Calculated properties

1. CTi2O6 [C2]: revPBE energy of formation -2.24 eV/atom
2. monoclinic SnTiTe4 [P2/m, no. 10]: vdW-DF-cx (remark: doubtful: it includes the strain energy of another functional's geometry) energy of formation -0.39 eV/atom
3. C15 ScAl2 [Fd-3m]: PW91 (remark: doubtful: it includes the strain energy of another functional's geometry) energy of formation -0.49 eV/atom; vs expt.: formation enthalpy = -141.6 kJ/mol (reaction calorimetry)
4. orthorhombic W2VTa3N6 [Pmm2, no. 25]: DFT (r2SCAN) energy of formation -0.99 eV/atom
5. hexagonal Ni2FeRb3F9 [P6_3/mmc, no. 194]: PBE+U energy of formation -2.70 eV/atom
6. spinel Si3N4: DFT (PBE) (remark: doubtful: it includes the strain energy of another functional's geometry) energy of formation -0.95 eV/atom; vs expt.: formation enthalpy = -776 kJ/mol (powder, oxide melt drop solution calorimetry)
7. orthorhombic In10Rh2ZrCa [Pmmm, no. 47]: DFT (PBEsol) (remark: doubtful: it includes the strain energy of another functional's geometry) energy of formation -0.36 eV/atom
8. rutile VO2 [P42/mnm], started as P21/c: DFT (PBEsol) (remark: doubtful: it includes the strain energy of another functional's geometry) energy of formation -2.44 eV/atom; vs expt.: formation enthalpy = -713 kJ/mol (tetragonal)
9. orthorhombic ordered Mo0.75W0.25Si2 [Immm, no. 71]: DFT (PBEsol) (remark: doubtful: it includes the strain energy of another functional's geometry) energy of formation -0.56 eV/atom
10. Ga2SeS, sheet: DFT (PBEsol) energy of formation -0.61 eV/atom
11. V4C [Pm-3m]: DFT (PBE) energy of formation -0.13 eV/atom
12. orthorhombic TiHf2Se6 [Immm, no. 71]: DFT (PBE) energy of formation -0.86 eV/atom